Relaxed structures from a DFT study of interstitial Pt in LiNbO3 (R3c)

They can include metastable forms and reference structures, such as a clean host or a free molecule. Learned potentials proposed many of the starting structures, and made any amorphous part.

A periodic cell (Li16Nb16O48Pt, charge +5, atomic moments summing to 0.9 μB), relaxed in r2SCAN:
81
Lattice="-5.1376 -8.8986 0 -10.2753 0 0 -5.1376 -2.9662 -9.2559" pbc="T T T"
Li -7.715 -7.436 -9.118
Li -12.796 -7.429 -8.808
Nb -18.005 -10.423 -8.538
Nb -15.377 -5.996 -8.511
Nb -10.286 -5.952 -8.503
Nb -12.84 -10.397 -8.383
O -9.404 -10.618 -7.672
O -17.314 -8.898 -7.656
O -9.274 -7.322 -7.681
O -6.776 -6.191 -7.663
O -9.607 -4.401 -7.673
O -14.544 -10.549 -7.645
O -12.131 -8.878 -7.563
O -14.379 -7.331 -7.61
O -11.939 -6.172 -7.568
O -14.704 -4.428 -7.647
O -11.866 -2.898 -7.649
O -6.741 -2.913 -7.637
Li -7.736 -4.562 -7.125
Li -10.209 -8.925 -6.992
Li -12.837 -4.516 -7.018
Li -15.428 -8.878 -6.932
Nb -5.108 -3.072 -6.28
Nb -10.386 -2.96 -6.276
Nb -7.701 -7.49 -6.231
Nb -12.811 -7.422 -6.118
O -8.739 -8.829 -5.366
O -8.413 -5.913 -5.399
O -8.62 -3.124 -5.385
O -16.114 -10.369 -5.301
O -10.982 -10.416 -5.337
O -13.836 -8.81 -5.293
O -16.321 -7.662 -5.34
O -13.562 -5.891 -5.281
O -11.278 -4.354 -5.318
O -6.094 -4.405 -5.334
O -13.738 -3.164 -5.318
O -11.169 -7.599 -5.214
Li -7.714 -10.363 -4.654
Li -15.458 -6.026 -4.653
Li -10.256 -5.95 -4.697
Li -7.744 -1.501 -4.585
Nb -7.796 -4.388 -4.186
Nb -10.321 -9.119 -4.016
Nb -12.853 -4.455 -3.997
Nb -15.349 -8.918 -3.927
O -11.937 -9.177 -3.02
O -6.866 -9.014 -3.018
O -9.43 -7.461 -2.991
O -14.766 -7.371 -3.007
O -6.823 -5.908 -2.986
O -11.862 -5.847 -3.037
O -9.329 -4.738 -3.035
O -4.263 -4.624 -3.012
O -7.092 -3.05 -2.996
O -12.13 -2.93 -3.034
O -9.3 -1.389 -3.002
O -4.127 -1.396 -3.003
Li -12.86 -7.539 -2.335
Li -10.204 -3.006 -2.345
Li -5.202 -2.946 -2.302
Pt -7.723 -7.434 -2.082
Nb -10.461 -5.91 -1.651
Nb -5.019 -5.842 -1.649
Li -7.734 -4.453 -1.644
Nb -2.508 -1.687 -1.625
Nb -7.712 -1.519 -1.572
O -8.353 -8.816 -0.8
O -6.197 -7.344 -0.8
O -8.548 -6.113 -0.792
O -13.523 -8.873 -0.717
O -11.256 -7.346 -0.735
O -13.735 -6.126 -0.686
O -5.928 -4.462 -0.7
O -10.978 -4.426 -0.691
O -8.658 -2.977 -0.719
O -3.561 -2.894 -0.691
O -11.153 -1.715 -0.696
O -6.037 -1.737 -0.711
Li -5.155 -0.057 -0.067
Li -10.277 -0.046 -0.074

A periodic cell (Li16Nb16O48Pt, charge +3, atomic moments summing to 0.9 μB), relaxed in r2SCAN with forces of up to 0.31 eV/Å left:
81
Lattice="-5.1376 -8.8986 0 -10.2753 0 0 -5.1376 -2.9662 -9.2559" pbc="T T T"
Li -7.715 -7.439 -9.157
Li -12.832 -7.443 -8.797
Nb -17.987 -10.424 -8.545
Nb -12.844 -10.389 -8.45
Nb -15.392 -5.976 -8.518
Nb -10.3 -5.976 -8.523
O -14.539 -10.585 -7.668
O -9.396 -10.609 -7.678
O -17.305 -8.895 -7.659
O -9.285 -7.336 -7.684
O -6.797 -6.176 -7.666
O -14.722 -4.423 -7.661
O -9.604 -4.426 -7.685
O -11.866 -2.906 -7.664
O -6.737 -2.882 -7.654
O -12.144 -8.885 -7.574
O -14.406 -7.31 -7.596
O -11.951 -6.167 -7.589
Li -7.721 -4.529 -7.098
Li -12.858 -4.511 -6.976
Li -15.413 -8.908 -6.934
Li -10.239 -8.928 -6.942
Nb -10.355 -2.994 -6.278
Nb -7.702 -7.487 -6.234
Nb -5.104 -3.009 -6.249
Nb -12.832 -7.443 -6.126
O -16.097 -10.38 -5.351
O -8.717 -8.831 -5.365
O -8.42 -5.917 -5.396
O -6.104 -4.392 -5.361
O -8.612 -3.142 -5.399
O -10.955 -10.387 -5.335
O -13.83 -8.841 -5.32
O -16.32 -7.656 -5.34
O -11.172 -7.619 -5.266
O -13.561 -5.907 -5.282
O -11.271 -4.376 -5.326
O -13.728 -3.182 -5.336
Li -15.443 -6.011 -4.657
Li -10.25 -5.993 -4.618
Li -12.842 -1.499 -4.633
Li -7.705 -1.509 -4.598
Nb -7.761 -4.419 -4.153
Nb -12.824 -4.491 -3.954
Nb -10.271 -9.014 -3.936
Nb -15.371 -8.946 -3.924
O -6.798 -9.204 -3.082
O -11.939 -9.16 -3.026
O -14.77 -7.381 -3.013
O -9.536 -7.414 -3.048
O -11.846 -5.842 -3.018
O -6.811 -5.838 -3.008
O -9.32 -4.698 -3.012
O -4.258 -4.637 -3.02
O -12.145 -2.965 -3.014
O -7.076 -3.029 -3.006
O -9.274 -1.411 -3.017
O -4.13 -1.428 -3.036
Li -12.84 -7.501 -2.328
Li -10.235 -3.006 -2.333
Li -5.184 -2.961 -2.328
Pt -7.726 -7.422 -2.098
Nb -5.046 -5.876 -1.659
Nb -10.351 -5.921 -1.593
Li -7.734 -4.447 -1.622
Nb -2.541 -1.643 -1.617
Nb -7.71 -1.512 -1.592
O -8.41 -8.843 -0.797
O -6.17 -7.337 -0.785
O -13.53 -8.872 -0.72
O -11.264 -7.332 -0.723
O -13.743 -6.13 -0.695
O -5.933 -4.462 -0.709
O -11.004 -4.41 -0.714
O -8.66 -2.955 -0.716
O -3.57 -2.906 -0.709
O -11.169 -1.701 -0.703
O -6.036 -1.733 -0.723
O -8.628 -5.949 -0.604
Li -5.147 -0.057 -0.054
Li -10.281 -0.037 -0.041

A periodic cell (Li16Nb16O48Pt, charge +1, atomic moments summing to 0.9 μB), relaxed in r2SCAN with forces of up to 0.15 eV/Å left:
81
Lattice="-5.1376 -8.8986 0 -10.2753 0 0 -5.1376 -2.9662 -9.2559" pbc="T T T"
Li -10.285 -3.006 -9.254
Li -12.857 -7.426 -8.847
Nb -17.981 -10.4 -8.603
Nb -12.836 -10.371 -8.591
Nb -15.412 -5.967 -8.586
Nb -10.266 -5.982 -8.578
O -14.515 -10.596 -7.72
O -9.372 -10.575 -7.709
O -17.278 -8.865 -7.711
O -12.166 -8.865 -7.654
O -9.285 -7.34 -7.704
O -11.943 -6.151 -7.65
O -6.8 -6.154 -7.686
O -14.723 -4.397 -7.747
O -9.602 -4.435 -7.704
O -11.853 -2.869 -7.697
O -6.723 -2.853 -7.712
O -14.422 -7.29 -7.631
Li -7.709 -4.473 -7.106
Li -15.386 -8.933 -7.016
Li -10.284 -8.921 -6.968
Li -12.85 -4.472 -6.966
Nb -7.673 -7.48 -6.287
Nb -10.306 -2.986 -6.291
Nb -5.115 -2.991 -6.321
Nb -12.809 -7.413 -6.203
O -10.934 -10.359 -5.378
O -16.071 -10.342 -5.382
O -8.679 -8.864 -5.437
O -13.779 -8.845 -5.375
O -11.145 -7.663 -5.401
O -16.305 -7.64 -5.358
O -8.418 -5.932 -5.415
O -6.104 -4.379 -5.444
O -11.254 -4.343 -5.366
O -13.732 -3.179 -5.436
O -8.583 -3.149 -5.439
O -13.521 -5.892 -5.332
Li -10.302 -5.967 -4.741
Li -12.804 -1.585 -4.735
Li -7.653 -1.541 -4.663
Li -15.406 -5.955 -4.634
Nb -7.707 -4.461 -4.141
Nb -10.229 -9.024 -3.96
Nb -15.265 -8.937 -3.988
Nb -12.876 -4.453 -3.926
O -9.949 -7.157 -3.211
O -14.702 -7.358 -3.078
O -6.719 -5.746 -3.062
O -4.273 -4.633 -3.063
O -12.152 -2.879 -3.1
O -4.204 -1.582 -3.086
O -9.236 -1.42 -3.064
O -6.602 -9.157 -2.955
O -11.906 -9.148 -3.043
O -9.281 -4.631 -3.013
O -7.055 -2.995 -3.049
Pt -8.127 -7.87 -2.865
O -11.944 -5.724 -2.942
Li -10.292 -2.991 -2.364
Li -12.789 -7.431 -2.33
Li -5.192 -3.061 -2.348
Nb -2.597 -1.568 -1.661
Nb -5.14 -5.989 -1.647
Nb -10.258 -5.922 -1.604
Li -7.694 -4.489 -1.647
Nb -7.675 -1.507 -1.63
O -13.518 -8.871 -0.758
O -8.432 -8.858 -0.773
O -10.984 -4.377 -0.761
O -5.906 -4.434 -0.759
O -11.229 -7.313 -0.74
O -6.1 -7.313 -0.713
O -13.74 -6.138 -0.75
O -8.627 -2.939 -0.74
O -3.552 -2.908 -0.728
O -11.205 -1.72 -0.739
O -6.018 -1.704 -0.738
O -8.591 -5.945 -0.634
Li -10.294 -0.053 -0.071
Li -12.835 -4.493 -0.039
